## monoclinic ordered InP0.8Sb0.2 (Cm)
HSE06 results
mean distance from In to its 4 nearest neighbours: 2.612 Å

## NaS3 (Imm2)
AM05 results
remark: doubtful: it includes the strain energy of another functional's geometry
formation energy: -0.36 eV/atom

## monoclinic strontium tungstate (P2/c)
PET-OMAD-S (machine-learned potential) results
volume: 13.8 Å³/atom

## orthorhombic MgBa2Si (Amm2)
PBEsol results
bulk modulus: 23 GPa

## RbKAg2Se2 (P4mm)
DD-r²SCANH results
theoretical band gap: 1.96 eV

## La2AlIn3Te6 (Cm)
optB86b-vdW results
remark: doubtful: it includes the strain energy of another functional's geometry
energy of mixing from LaInTe2 and AlInTe2 in the R3m structure: 54.24 meV/atom

## rhombohedral Al2In3N4As (R3m)
PET-OMat-S (machine-learned potential) results
remark: without LO-TO splitting
highest zone-center phonon frequency: 725 cm-1

## monoclinic AlGa2NAs2 (Cm)
LDA results
formation energy: -0.40 eV/atom

## trigonal ordered Mg0.5Zn0.5O (P3m1), +4.5% uniaxial strain along [0001]
rigid-ion Morse (force field) results
volume: 12.0 Å³/atom

## tetragonal TiSiC2 (P-4m2), +2% uniaxial strain along [001], other dimensions held
r2SCAN results
energy relative to the unstrained cell: 4.559 meV/atom
uniaxial stress, positive in tension: 6.351 GPa

## trigonal Au3PdPt2 (P-3m1)
EAM (force field) results
bulk modulus: 189 GPa

## monoclinic GaIn2Y6P3 (C2/m)
PET-OMat-S (machine-learned potential) results
remark: without LO-TO splitting
highest zone-center phonon frequency: 304 cm-1

## tetragonal Rh4VTa3 (I4/mmm)
LDA results
remark: doubtful: it includes the strain energy of another functional's geometry
formation energy: -0.43 eV/atom

## tetragonal InRu3Zr2 (P4/mmm), on the lattice of Ta2Ru3In
r2SCAN results
phonon-limited resistivity at 300 K: 7.1 μΩ cm

## triclinic SnAgBaNaTe3S (P1)
HSE06 results
theoretical band gap: 1.62 eV

## tetragonal AlGa2InSb4 (I-4), +3% uniaxial strain along [110], other dimensions held
PET-MAD-S 1.6 (machine-learned potential) results
lowest optical phonon at the zone centre (negative if imaginary): 54.82 cm⁻¹

## orthorhombic SnCa2Se2S (Imm2), +2.25% biaxial strain in the (001) plane
MACE-MPA-0 (machine-learned potential) results
energy relative to the unstrained cell: 7.129 meV/atom
mean in-plane stress, positive in tension: 1.882 GPa

## tetragonal YTeI (P4/nmm)
PET-OMat-S+D3(BJ) (machine-learned potential) results
lowest optical phonon at the zone centre (negative if imaginary): 37.42 cm⁻¹

## InBSb2 (P-4m2)
PBEsol results
elastic constant C33: 107.7 GPa
elastic constant C44: 36.59 GPa
Drude plasma energy (mean over directions): 1.505 eV
Drude plasma energy (in the basal plane): 1.519 eV
Drude plasma energy (along c): 1.477 eV
resistivity times mean free path, ρλ (mean over directions): 99.76 10⁻¹⁶ Ω m²

## monoclinic HgPbBr2I2 (C2/m)
r²SCAN+D3(BJ) results
remark: doubtful
hole mass (harmonic mean over directions): 0.565 m_e

## Heusler GaCo2Hf
LDA (VWN) results
net magnetic moment: 0.21 μB/atom
measured: saturation moment per atom 0.15 μB

## tetragonal CdPt5P (P4/mmm)
PET-OMat-S (machine-learned potential) results
remark: without LO-TO splitting
highest zone-center phonon frequency: 306 cm-1

## hexagonal InZnHf4N2 (P-6m2)
r2SCAN results
resistivity from phonons at 300 K (in the basal plane): 43.15 μΩ cm
resistivity from phonons at 300 K (along c): 66.64 μΩ cm
electron-phonon coupling constant λ: 0.454
electrons' mean free path at 300 K: 5.475 nm

## cubic Ir7Fe (Fm-3m)
PBEsol results
remark: not the ground state; without LO-TO splitting
highest zone-center phonon frequency: 213 cm-1